Formula; Symmetry; Case; Method; Remark; Result; expt.
LiFeCl4; Cmmm, No. 65; -; WC; not the ground state; net magnetization 0.80 Bohr magnetons per atom; -
ZnGeCl6; -; two-dimensional crystal, lattice parameters set to CdGeCl6 values; DFT (PBEsol); -; EA 5.22 eV; -
MoReSe4; P-6m2, No. 187; -; DFT-LDA; -; mean atomic volume 19.4 Å³/atom; -
Ce2TiO6; P-3m1, No. 164; lattice parameters set to Ce2ZrO6 values; DFT (PBEsol); -; harmonic mean of the directional hole effective masses 1.129 m0; -
LiScAs2O7; C2, No. 5; -; DFT (PBEsol); -; "shortest Li nearest-neighbour distance 2.084 Å; longest Li–X distance (X = first-shell neighbor) 2.167 Å"; -
CuInSSe; R3m, No. 160; uniaxial strain ε = +1% along [11-20]; HSE06 hybrid DFT; doubtful: the step to a band edge, which was taken from another method's bands, may not hold here; calculated band-gap energy 0.25 eV; unstrained CuInSSe (I-42d): band gap 1.25 eV (powder, diffuse reflectance)
W3Mo5N8; P-3m1, No. 164; -; DFT (PBEsol); -; electronic density of states near the Fermi level (within about 0.4 eV) 0.376 states/eV per atom; -
tetragonal Nb3Si; -; -; DFT (PBEsol); -; mean atomic volume 16.6 Å³/atom; volume 16.95 Å³/atom (diffraction)